First-principles data

compound & space group & case & theory & remark & result & measured \\
\hline
TiSrCl₆ & R-3m & - & DFT (PBEsol) & - & formation energy -1.9 eV/atom & - \\
Zr₂Ge & P4/nmm & - & DFT (PBEsol) & - & average DOS within approximately ±0.2 eV of the Fermi level 0.609 states/eV per atom; G_VRH 61.71 GPa; Hill Young's modulus EH 159.0 GPa; C11 167.2 GPa; C12 119.9 GPa; C13 69.98 GPa & - \\
GaNb₂ & I4/mmm & - & DFT (LDA) & - & calculated energy band gap 0.0 eV & - \\
Ba₃OS₂ & P-3m1 & - & DFT (PBEsol) & - & cell volume per atom 28 Å³/atom & - \\
Ta₃P₅ & Cmcm & ε_biax = -1.5% in the (010) plane & hybrid DFT (HSE06) & - & average DOS within approximately ±0.4 eV of the Fermi level 0.443 states/eV per atom; strain energy Es 4.777 meV per atom; mean in-plane stress σ∥ (positive = tensile) -2.610 GPa & - \\
CuNi₃ & I4/mmm & - & r²SCAN+rVV10 & - & net magnetic moment μ 0.5 μB/atom & - \\
Cu₂Ni₃Co & P3m1 & - & MACE-MPA-0 (machine-learned potential) & - & lowest Γ-point phonon frequency excluding acoustic modes (imaginary reported as negative) 69.60 1/cm & - \\
Mo₂CaO₄ & I4₁/amd & +1.2% uniaxial strain parallel to [100] & r²SCANh & - & calculated energy band gap 2.0 eV & - \\
δ-MoN & P63mc & - & MACE-MPA-0 (machine-learned potential) & - & cell volume per atom 10 Å³/atom & volume = 10.01 Å³/atom (diffraction) \\
hydrophilite (CaCl₂) & - & - & DFT (r2SCAN) & - & G_VRH 13.61 GPa; Hill Young's modulus EH 34.53 GPa; Poisson's ratio (Hill) 0.269; longitudinal sound velocity vl (polycrystalline) 4.434 km s⁻¹; shear sound speed (polycrystalline) 2.494 km s⁻¹ & - \\
Zr3V2NbN6 & P3m1 & - & HSEsol & - & average DOS within approximately ±0.4 eV of the Fermi level 0.422 states/eV per atom & - \\
Cs2PbBr4 & C2/m & +2% biaxial strain in the (010) plane & DFT (PBEsol) & - & lowest Γ-point phonon frequency excluding acoustic modes (imaginary reported as negative) 36.21 1/cm; relative permittivity εr (electronic contribution, averaged over directions) 3.678; zero-frequency electronic refractive index (directional average) 1.918 & - \\
GaAu₂Ba & R-3m & - & SevenNet-l3i5 (machine-learned potential) & - & B0 52 GPa & - \\
AlScMg₂ & P4/mmm & - & hybrid DFT (HSE06) & without LO-TO splitting & highest-frequency Γ mode without LO–TO splitting 290 1/cm & - \\
Cu7Sn & Fm-3m & - & MACE-MPA-0 (machine-learned potential) & - & B0 123 GPa & - \\
GaIn₅As₆ & P31m & - & AK13 & - & electron effective mass 0.05 m_e & - \\
ZrHf₃C₄ & I4/mmm & - & r²SCAN+SOC & - & formation energy -1.1 eV/atom & - \\
Sr2AlVO6 & Fm-3m & - & RPA@r²SCAN & doubtful: it includes the strain energy of another functional's geometry & formation energy -3.1 eV/atom & - \\
V₃Se₂ & I4/mmm & - & r²SCAN+rVV10 & - & formation energy -0.6 eV/atom & - \\
Ag₂MgSiTe₄ & I-4 & - & r²SCAN+rVV10 & - & calculated energy band gap 1.3 eV & - \\
Bi₃Zr₄Ti₄Sb & Amm2 & - & SOGGA & - & cell volume per atom 21 Å³/atom & - \\
ScMg₄Sr & F-43m & +2.4% uniaxial strain parallel to [110] & BEEF-vdW & - & average DOS within approximately ±0.2 eV of the Fermi level 0.878 states/eV per atom; strain energy Es 2.611 meV per atom; uniaxial tensile stress (negative in compression) 1.204 GPa & - \\
AlPt₂MgSc & I-4m2 & - & optPBE-vdW & - & cell volume per atom 18 Å³/atom & - \\
Ba2SrMn2O8 & R-3m & +0.75% biaxial strain in the (0001) plane & r²SCAN+rVV10 & - & cell volume per atom 15 Å³/atom & - \\
titanite-type CaGe₂O₅ & C2/c & -1% uniaxial strain parallel to [010] & DFT (PBEsol) & - & lowest Γ-point phonon frequency excluding acoustic modes (imaginary reported as negative) 78.13 1/cm; relative permittivity εr (electronic contribution, averaged over directions) 3.874; zero-frequency electronic refractive index (directional average) 1.968 & - \\
Pd₄Se & P-42₁c & +1.2% uniaxial strain parallel to [001] & OFR2 & - & average DOS within approximately ±0.2 eV of the Fermi level 0.474 states/eV per atom; strain energy Es 0.377 meV per atom; uniaxial tensile stress (negative in compression) 0.818 GPa & - \\
Hf₂SSe₂Te & P3m1 & - & BEEF-vdW & - & cell volume per atom 28 Å³/atom & - \\
Al₂CuZnPd₄ & Cmmm & - & AM05 & - & formation energy -0.7 eV/atom & - \\
Y2CrN & C2/m & - & DFT (LDA) & - & net magnetic moment μ 0.9 μB/atom & - \\
Y₄N₂Br₅Cl & Cm & - & DFT (PBEsol) & - & electron effective mass 1.21 m_e & - \\
Ni₂PdIrGe₂ & P4mm & - & DFT (PBEsol) & - & C33 345.3 GPa; C44 55.33 GPa; Drude plasma energy ħω_p averaged over directions 3.531 eV; in-plane Drude plasma frequency 3.686 eV; c-axis unscreened plasma energy 3.198 eV; directionally averaged resistivity–mean free path product 16.95 10⁻¹⁶ Ω m² & - \\
Cd₂OTe & I-42d & ε_biax = +1.5% in the (001) plane & DFT (PBEsol) & - & average DOS within approximately ±0.2 eV of the Fermi level 0.151 states/eV per atom; strain energy Es 1.007 meV per atom; mean in-plane stress σ∥ (positive = tensile) 0.447 GPa & - \\